First-principles data

PBE+D3(BJ) run on rock-salt potassium iodide finished: volume = 42.7 Å³/atom [observed: volume 44.09 Å³/atom (diffraction)]
PBEsol on HSE06 bands with spin–orbit coupling run on Ca3NSb in Pm-3m, +1.2% axial strain in the [001] direction finished: electron mobility at 300 K (mean over directions) = 190.8 cm²/(V s), electron mobility at 300 K (along the stress) = 292.0 cm²/(V s), electron mobility at 300 K (across the stress, on average) = 140.1 cm²/(V s), hole mobility at 300 K (mean over directions) = 266.0 cm²/(V s), hole mobility at 300 K (along the stress) = 214.5 cm²/(V s), hole mobility at 300 K (across the stress, on average) = 291.8 cm²/(V s)
DFT (PBE) run on cubic barium stannate, at 20 GPa (remark: doubtful) finished: hole mass (harmonic mean over directions) = 0.946 m_e
GFN1-xTB (tight binding) run on V3HfCN3 in P4mm finished: shear modulus (Hill average) = 106.4 GPa, Young's modulus (Hill average) = 274.3 GPa, elastic constant C11 = 407.8 GPa, elastic constant C12 = 147.6 GPa, elastic constant C13 = 115.3 GPa, elastic constant C33 = 386.8 GPa
GW (G0W0@PBE) run on half-Heusler VFeSb finished: theoretical smallest direct gap = 0.963 eV
DFT (PBEsol) run on Ba2NH (barium nitride hydride) in R-3m, +1% isotropic strain within the (0001) plane finished: transverse speed of sound in a polycrystal = 2.029 km/s, elastic Debye temperature = 234.1 K
DFT (PBEsol) run on BeZnS2 in P-4m2, -2.4% axial strain in the [100] direction finished: electron effective mass = 0.40 m_e
DFT (PBE) run on fluorite-type nickel disilicide, -2.25% axial strain in the [001] direction finished: resistivity times mean free path, ρλ (in the basal plane) = 12.29 10⁻¹⁶ Ω m², resistivity times mean free path, ρλ (along c) = 13.50 10⁻¹⁶ Ω m², energy relative to the unstrained cell = 1.146 meV/atom, uniaxial stress, positive in tension = -1.357 GPa
WC run on Nb2VCN2 in P-6m2 finished: density of states within about 0.2 eV of the Fermi level = 0.415 states/eV per atom
r²SCAN+rVV10 run on TiCl2 (titanium dichloride) in Fm-3m finished: largest spin moment on one atom = 1.715 μB
vdW-DF-cx run on MgGa2GeN4 in I-4 finished: electron effective mass = 0.18 m_e
DFT (PBE) run on MgAu in P4/nmm, fixed TiAu cell finished: density of states within about 0.2 eV of the Fermi level = 0.315 states/eV per atom, mean Fermi velocity = 9.560 10⁵ m/s
DFT (PBEsol) run on ordered ZnS0.5Se0.5 in P-4m2, +4.5% isotropic strain within the (001) plane finished: bulk modulus = 62 GPa
GW (G0W0@PBE) run on rock-salt strontium oxide in Fm-3m, +0.5% isotropic strain within the (111) plane finished: theoretical band gap = 4.89 eV [observed: unstrained SrO (Fm-3m): band gap 5.77 eV]
DFT (r2SCAN) run on fcc copper, at 8 GPa finished: electron-phonon coupling constant λ = 0.114, electrons' mean free path at 300 K = 43.70 nm [observed: Cu (Fm-3m) at ambient pressure: electron–phonon coupling constant 0.13 (average over Fermi surface)]
PBE+D4 run on Ba2CaN2 in I4/mmm (remark: doubtful) finished: density of states within about 0.2 eV of the Fermi level = 0.760 states/eV per atom
PET-OMat-S (machine-learned potential) run on rock-salt YS in Fm-3m (remark: without LO-TO splitting) finished: highest zone-center phonon = 282 cm-1
GW (G0W0@PBE) run on LiI (lithium iodide) in P6_3mc, shear strain of +4.5% between the [11-20] and [0001] directions (remark: doubtful: the cells may differ in a second way, such as a distortion that only some of them made, so their differences needn't come from the stated change) finished: theoretical smallest direct gap = 6.270 eV [observed: LiI (P63mc): optical gap 6.12 eV (film, exciton spectrum)]
DFT-LDA run on MgHgS2 in P-4m2 finished: electron effective mass = 0.15 m_e
DFT (PBEsol) run on KLi in Pm-3m finished: density of states within about 0.4 eV of the Fermi level = 0.635 states/eV per atom, shear modulus (Hill average) = 2.27 GPa, Young's modulus (Hill average) = 6.07 GPa, highest zone-centre vibration of the computed cell = 168.3 cm⁻¹, energy of mixing from K and Li in the Im-3m structure = 165.3 meV/atom, Poisson's ratio (Hill average) = 0.339
DFT (PBEsol) run on TaVN in P3m1 finished: bulk modulus = 266 GPa
MACE-MPA-0 (machine-learned potential) run on NbRuSi in F-43m finished: lowest optical phonon at the zone centre (negative if imaginary) = 233.8 cm⁻¹
DFT (PBE) run on Ir3Pt in Pm-3m finished: density of states within about 0.4 eV of the Fermi level = 1.210 states/eV per atom
DFT (PBEsol) run on TaVN2 in P-6m2 finished: density = 11.41 g/cm³, mean distance to the nearest neighbour = 2.101 Å, lattice constant a = 2.864 Å, lattice constant c = 5.323 Å, mean distance from the Ta site to its 6 nearest neighbours = 2.168 Å